First-principles data

Task: estimate the DD-r2SCANH with spin-orbit coupling result for Pb2RaCl6 (space group #71).
Answer: calculated band gap 5.30 eV

Q: What does r2SCAN+rVV10 give for Zn2LiCl5 (space group #4)?
A: The calculated band gap is 4.63 eV.

Task: estimate the an optimally tuned hybrid with spin-orbit coupling result for KSb3O5 (space group #14).
Answer: calculated band gap 4.75 eV

Task: estimate the HSE06 result for PtSeO3 (space group C2/m).
Answer: calculated band gap 2.10 eV

Task: estimate the HSE06 result for Sn2InCuP4 (space group #82).
Answer: calculated band gap 0.97 eV

Q: What does HSE06 give for RhSi3SbAs2 (space group Cm)?
A: The calculated band gap is 1.14 eV.

Q: What does r2SCAN give for TlBa5Ge2 (space group #140)?
A: The calculated band gap is 0.00 eV.

Q: What does HSE06 give for CuLi3Cl4 (space group #221)?
A: The calculated band gap is 2.71 eV.

Task: estimate the HSE06 result for Ba2MgCdTe4 (space group Pmc21).
Answer: calculated band gap 2.03 eV

Task: estimate the DD-r2SCANH with spin-orbit coupling result for La2Pb2O7 (space group #227).
Answer: calculated band gap 2.67 eV

Q: What does r2SCAN give for Th2CaN2H4 (space group #44)?
A: The calculated band gap is 2.56 eV.

Task: estimate the HSE06 result for AlAgGeTe4 (space group #82).
Answer: calculated band gap 1.12 eV

Q: What does vdW-DF3-opt2 give for iridium trioxide (space group #63)?
A: The calculated band gap is 0.00 eV.

Task: estimate the DD-r2SCANH with spin-orbit coupling result for chalcopyrite copper aluminum sulfide (space group #122).
Answer: calculated band gap 3.47 eV
Experimentally, it has a band gap of 3.49 eV (300 K, optical).

Task: estimate the HSE06 result for ZnP2S3 (space group P3).
Answer: calculated band gap 3.29 eV

Q: What does HSE06 give for Li2HgCl2 (space group I4/mmm)?
A: The calculated band gap is 1.75 eV.

Task: estimate the HSE06 result for barium yttrium tantalate (space group #87).
Answer: calculated band gap 5.08 eV
Experimentally, Ba2YTaO6 (Fm-3m) has a band gap of 4.6 eV (powder, diffuse reflectance).

Q: What does HSE06 give for InCaSbTe (space group #156)?
A: The calculated band gap is 1.12 eV.

Q: What does r2SCAN give for NiPdInSb (space group P3m1)?
A: The calculated band gap is 0.00 eV.

Task: estimate the HSE06 result for HfGe2O6 (space group #162).
Answer: calculated band gap 5.88 eV

Task: estimate the r2SCAN+rVV10 result for petzite AuAg3Te2.
Answer: calculated band gap 0.24 eV
When AuAg3Te2 (I4132) is measured, the band gap is 0.58 eV (cubic petzite, powder, 300 K, UV-Vis-NIR diffuse reflectance).

Q: What does HSE06 with spin-orbit coupling give for Zr2N2ICl (space group R3m)?
A: The calculated band gap is 1.10 eV.

Q: What does HSE06 give for Sr2SF2 (space group P-3m1)?
A: The calculated band gap is 4.70 eV.

Task: estimate the HSE06 result for α-manganese(II) sulfide.
Answer: calculated band gap 2.87 eV